Calculated properties

We ran r2SCAN on Na7Co2O6 (space group C2/c) and found that its formation energy is -1.46 eV per atom.
We ran B3LYP on D03 Fe3Ga (space group Fm-3m) and found that its net magnetic moment is 2.14 μB per atom.
In the lab, TlCl (Pm-3m) shows an electronic permittivity of 5.1 (CsCl type, infrared reflectivity oscillator fit). We ran r²SCANh on CsCl-type thallium chloride and found that its electronic permittivity is 4.77.
When Magnéli phase tetravanadium heptoxide is calculated with r²SCAN+U, the spin moment of V is 1.43 μB.
Experimentally, Ca3Cr2Si3O12 (Ia-3d) has a = 11.999 Å (garnet, 299 K, X-ray diffraction). We ran r²SCAN+D3 on Ca<sub>3</sub>Cr<sub>2</sub>Si<sub>3</sub>O<sub>12</sub> garnet and found that its lattice constant a is 11.964 Å.
In the lab, Mg2SiO4 (Pnma) shows a volume of 10.36 Å³/atom (295 K, diffraction). When forsterite (Mg2SiO4) (space group Pnma) is calculated with BLYP, the volume is 10.9 Å³ per atom.
When KBr (Fm-3m) is measured, the shear modulus is 7.85 GPa, the Young's modulus is 27 GPa, the Poisson's ratio is 0.272 (rock salt, 293 K, Hill average of single-crystal constants, resonance), the C11 is 34.5 GPa (293 K) and the C12 is 5.8 GPa (NaCl type, single crystal, 298 K, adiabatic). We ran vdW-DF3-opt2 on rock-salt potassium bromide (space group No. 225) and found that its isotropic shear modulus is 8.99 GPa, its isotropic Young's modulus is 22.9 GPa, its isotropic Poisson's ratio is 0.275, its elastic constant C11 is 43.2 GPa, its elastic constant C12 is 3.8 GPa and its elastic constant C13 is 3.8 GPa.
Experiment gives Ca3Ga3TaSi2O14 (P321) a volume of 12.35 Å³/atom (diffraction). We ran r²SCANh on Ca<sub>3</sub>Ga<sub>3</sub>TaSi<sub>2</sub>O<sub>14</sub> (CTGS) (space group No. 150) and found that its volume is 12.2 Å³ per atom.